| Crystal | Space group | System | Method | Bulk modulus K [GPa] | experiment |
|---|---|---|---|---|---|
| Sc₂ZnO₄ | Fd3̄m, cubic | - | DFT-LDA | 176 | - |
| rock-salt VN | Fm-3m | - | DFT (PBEsol) | 343 | VN (Fm-3m): bulk modulus 267.7 GPa (film, from elastic constants measured by line-focus acoustic microscopy) |
| WMo3S8 | Imm2 | - | PET-OMat-S+D3(BJ) (machine-learned potential) | 59 | - |
| Zn₅S₄Te | R3m, rhombohedral | - | PET-OMAD-S+D3(BJ) (machine-learned potential) | 72 | - |
| ZrSiO₄ | F4̄3m, cubic | - | r2SCAN meta-GGA | 110 | ZrSiO4 (phase not stated): bulk modulus 228 GPa |
| Al₂AsSb | P4̄m2, tetragonal | on the lattice of Ga2AsSb | MACE-MPA-0 (machine-learned potential) | 56 | - |
| Hf₂Ti₂ZrN₅ | R3m, rhombohedral | - | PET-MAD-S 1.6 (machine-learned potential) | 233 | - |
| Cr | Im-3m | - | DFT (PBEsol) | 284 | bulk modulus 160.2 GPa |